Calculated properties

Within r2SCAN+rVV10, tin telluride (SnTe) in Cmcm is found to have a K_0 of 30 GPa. Experiment gives SnTe (Fm-3m) a bulk modulus of 37.8 GPa (isotropic average of measured elastic constants). NiPt3O6 in Cmmm was studied in r2SCAN+U, where its maximum atomic magnetic moment μ_max equals 1.73 Bohr magnetons, its magnetic polarization J equals 0.00 T and its energy of the lowest non-ferromagnetic order relative to the ferromagnetic state equals -4 meV per magnetic atom. MnNiAl2 (110) in P4/mmm was studied in r²SCAN, where its workfunction equals 4.59 eV. Within Eliashberg theory (on r2SCAN's linear response, with PBEsol's spin-orbit correction), dihafnium nitride (Hf2N) in Pnnm is found to have a r2SCAN λ⟨ω²⟩ with spin-orbit correction where applied of 445 meV² and a r2SCAN logarithmically averaged phonon energy ħω_log, with the spin-orbit coupling correction if any of 21.8 meV. Within r2SCAN+rVV10, MgSb4Te7 in P-3m1 is found to have a modulus of rigidity of 20 GPa and a Young's modulus of 50 GPa. Within r2SCAN+rVV10, Zn5Se4S in I-4 is found to have a computed energy band gap of 2.00 eV. Experiment gives ZnS0.2Se0.8 (P63mc) a band gap of 2.84 eV (nanostructure, UV-vis absorption edge). TaNiGe in Pnma was studied in r²SCAN, where its K_0 equals 218 GPa. AgCuZnGeTe4 in I-4 (temperature: 300, grain: 20) was studied in Boltzmann equation in r2SCAN, where its r2SCAN BTE lattice thermal conductivity at 300 K, averaged over x, y and z equals 3.63 W/m-K, its lattice thermal conductivity along the least conductive direction at 300 K (BTE, r2SCAN) equals 3.47 W/m-K, its highest-to-lowest directional ratio of lattice thermal conductivity κ_l at 300 K obtained by solving the BTE with r2SCAN force constants equals 1.07, its mean relative spectral width of the phonon modes at 300 K from Boltzmann transport theory at the r²SCAN level equals 1.93 %, its Wigner coherence term as a fraction of the total lattice thermal conductivity at 300 K (r2SCAN, Boltzmann transport) equals 2.18 % and its average lattice thermal conductivity at 300 K for a grain size of 20 nm (r2SCAN) equals 1.06 W/m-K. BaAu2Bi2 in P21/m was studied in Meep, on r2SCAN, where its wire-grid polarisation extinction ratio for 365 nm light equals 26.0 dB and its wire-grid transmission for the passed polarisation at 365 nm equals 66 %. TaVB4 (10-13) in P6/mmm was studied in r²SCAN, where its surface energy equals 2.34 J/m². layered perovskite Sr2VO4 was studied in r2SCAN, for the best-conducting or the mean polarisation, where its energy of the lowest-lying plasmon mode for the most conducting or the mean polarization equals 1.22 eV. Within r²SCAN, SmPdSb2 (001) in P4/nmm is found to have a surface energy of 0.78 J/m².